[EAM (force field)] W5Mo2 (I4/mmm), +1.2% biaxial strain in the (001) plane: volume = 16.1 Å³/atom
[PET-OMAD-S (machine-learned potential)] tetragonal Y2Sc2InN5 (I4/mmm), under biaxial strain of -1.6% in the (001) plane: energy relative to the unstrained cell = 7.553 meV/atom, mean in-plane stress, positive in tension = -6.218 GPa
[DFT-LDA] tetragonal TlAlTe2 (I4/mcm): bulk modulus = 33 GPa
[DFT (PBE)] cubic PdLi3 (Pm-3m): volume = 14.8 Å³/atom [experiment: PdLi3 (Fm-3m): volume = 14.80 Å³/atom (diffraction)]
[r2SCAN meta-GGA] trigonal HfZrCrN3 (P3m1): density of states within about 0.4 eV of the Fermi level = 0.292 states/eV per atom, largest spin moment on one atom = 2.581 μB
[r²SCAN+rVV10] cubic Na3SbO4 (P-43n), under biaxial strain of +2% in the (111) plane: volume = 14.7 Å³/atom [experiment: unstrained Na3SbO4 (P2/c): volume = 12.21 Å³/atom (diffraction)]
[HSE06@PBE] rhombohedral SiC (R-3m), +1.6% axial strain in the [11-20] direction: calculated smallest direct gap = 2.683 eV [experiment: unstrained SiC (3C, F-43m): smallest direct gap = 6.0 eV (298 K)]
[DFT (PBEsol)] ThRh2Si2 (I4/mmm), +2.4% biaxial strain in the (100) plane: volume = 17.2 Å³/atom
[MACE-MPA-0 (machine-learned potential)] tetragonal Ca3Ru2O7 (I4/mmm): bulk modulus = 152 GPa
[SevenNet-l3i5 (machine-learned potential)] rock-salt HfC: bulk modulus = 242 GPa [experiment: bulk modulus = 241 GPa (298 K)]
[PET-OMat-S (machine-learned potential)] trigonal Zn2SSe (P3m1), under biaxial strain of +2% in the (0001) plane: volume = 22.5 Å³/atom
[r²SCAN+D3(BJ)] trigonal Sn5S7Se3 (P3m1), P3m1 chemical order, 20% hetero-pairs: calculated smallest direct gap = 1.569 eV
[DFT (PBE)] Ru4Fe2AlB2 (P4/mmm): magnetic moment = 0.00 μB/atom
[DFT-LDA] CsHgSbSe3 (Cmc21), +2% biaxial strain in the (100) plane: longest distance from Cs to its first shell of neighbours = 3.810 Å, strain normal to the (100) plane = -1.127 %
[PET-MAD-S 1.6 (machine-learned potential)] monoclinic Nb4AsP3 (Cc), Cc chemical order, 50% hetero-pairs: formation energy = -1.02 eV/atom
[PBEsol+D3(BJ)] trigonal MgZn3S4 (P3m1), under biaxial strain of +3% in the (0001) plane: calculated band gap = 2.04 eV [experiment: Zn0.75Mg0.25S (alloy, P63mc): band gap = 3.95 eV (film, 300 K, optical transmission)]
[PBE+D3(BJ)] orthorhombic CO2 (Ima2), under biaxial strain of +1% in the (010) plane: volume = 9.3 Å³/atom [experiment: unstrained CO2 (Pa-3): volume = 14.82 Å³/atom (150 K, diffraction)]
[DFT (PBEsol)] tetragonal SnTiO3 (P4mm): density = 5.515 g/cm³, mean distance to the nearest neighbour = 1.952 Å, lattice constant a = 3.797 Å, lattice constant c = 4.482 Å, mean distance from the Sn site to its 12 nearest neighbours = 2.822 Å
[LAK] rhombohedral FeCO3 (R-3c), 5 GPa: density of states within about 0.2 eV of the Fermi level = 0.765 states/eV per atom, spin polarisation near the Fermi level = -100 %, largest spin moment on one atom = 3.680 μB [experiment: FeCO3 (calcite type, R-3c) at ambient pressure: ordered moment = 5 μB (for Fe, neutron diffraction)]
[DFT (PBEsol)] wurtzite AgBr (P63mc): lowest optical phonon at the zone centre (negative if imaginary) = 16.76 cm⁻¹
[vdW-DF-cx] trigonal ZrPd4Te5Se5 (P3m1): volume = 23.3 Å³/atom
[DFT (PBEsol)] rhombohedral CoFe (R-3m): mean Fermi velocity = 2.900 10⁵ m/s, largest spin moment on one atom = 2.384 μB, energy relative to the P2/c structure = 56.31 meV/atom [experiment: CoFe (ordered CsCl type, Pm-3m): ordered moment = 3.05 μB (for Fe, approximate)]
[DFT-LDA] RuCoNi2Si8 (P2/m), -1% biaxial strain in the (001) plane: density of states within about 0.4 eV of the Fermi level = 0.253 states/eV per atom, energy relative to the unstrained cell = 2.522 meV/atom, mean in-plane stress, positive in tension = -3.145 GPa
[vdW-DF-cx] CoPtNi (Imm2), +1.5% uniaxial strain along [100]: magnetic moment = 0.94 μB/atom
[PET-OMat-S+D3(BJ) (machine-learned potential)] trigonal VSnS4 (P3m1): formation energy = -0.65 eV/atom
[PET-OMAD-S (machine-learned potential)] rock-salt CsCl (Fm-3m), -2% uniaxial strain along [110]: energy relative to the unstrained cell = 0.694 meV/atom, uniaxial stress, positive in tension = -0.257 GPa
[DFT (PBE)] monoclinic Zn4AlVO8 (P2/m), ε = +2.4% along [001], all other strain components zero: calculated band gap = 0.66 eV
[PET-OMat-S (machine-learned potential)] orthorhombic ZnSnPAs (Pmm2), -0.5% axial strain in the [010] direction (remark: without LO-TO splitting): highest zone-center phonon = 302 cm-1
[DFT (PBEsol)] NiCuAl2 (P4/mmm), +0.5% biaxial strain in the (100) plane: lattice constant c = 5.916 Å, density = 5.947 g/cm³, mean distance to the nearest neighbour = 2.500 Å, shortest distance from Cu to its first shell of neighbours = 2.559 Å, longest distance from Cu to its first shell of neighbours = 2.958 Å, strain normal to the (100) plane = -0.562 %
[PBE+D3] orthorhombic B4NP3 (Pmm2): electron effective mass = 0.38 m_e
[revTPSS] cubic MnPd (Pm-3m) (remark: not the ground state; doubtful): spin polarisation near the Fermi level = -38.78 %
[DFT-LDA] monoclinic Ge4SSe3 (Pm): calculated smallest direct gap = 0.785 eV